Simulation summary

Xe in Fm-3m, #225 by DFT (LDA) -> volume 49.3 Å³/atom
ordered TiSi0.5Ge0.5 in C2/m, #12 by PET-OMat-S (machine-learned potential) -> volume 15.5 Å³/atom
C54 Al2Ru by DFT-PBEsol -> volume 13.7 Å³/atom
Ba2GeSe4 in P2_1/m, #11 by DFT-PBEsol -> volume 29.9 Å³/atom; vs experiment: volume = 30.72 Å³/atom (diffraction)
S2VZr in Pmma, #51 by DFT-r2SCAN -> volume 16.7 Å³/atom
CoGaNiTa in P4_2/mmc, #131 by PET-OMat-S (machine-learned potential) -> volume 13.2 Å³/atom
AlRu5Ti4 in P4/mmm, #123 by DFT-PBEsol -> volume 13.9 Å³/atom
ClO3RbRe in P2_1/m, #11 by DFT-r2SCAN -> volume 21.1 Å³/atom
HfS8Sn2V in P3m1, #156, +0.5% biaxial strain parallel to (0001) by r2SCAN+D3(BJ) -> volume 21.6 Å³/atom
LaN2Zr in R-3m, #166, +2.25% biaxial strain parallel to (0001) by SG4 -> volume 14.6 Å³/atom
CaPtRhSi2 in I-4m2, #119 by DFT-PBEsol -> volume 16.5 Å³/atom
Co2W in Fd-3m, #227 by TM (remark: doubtful) -> volume 11.8 Å³/atom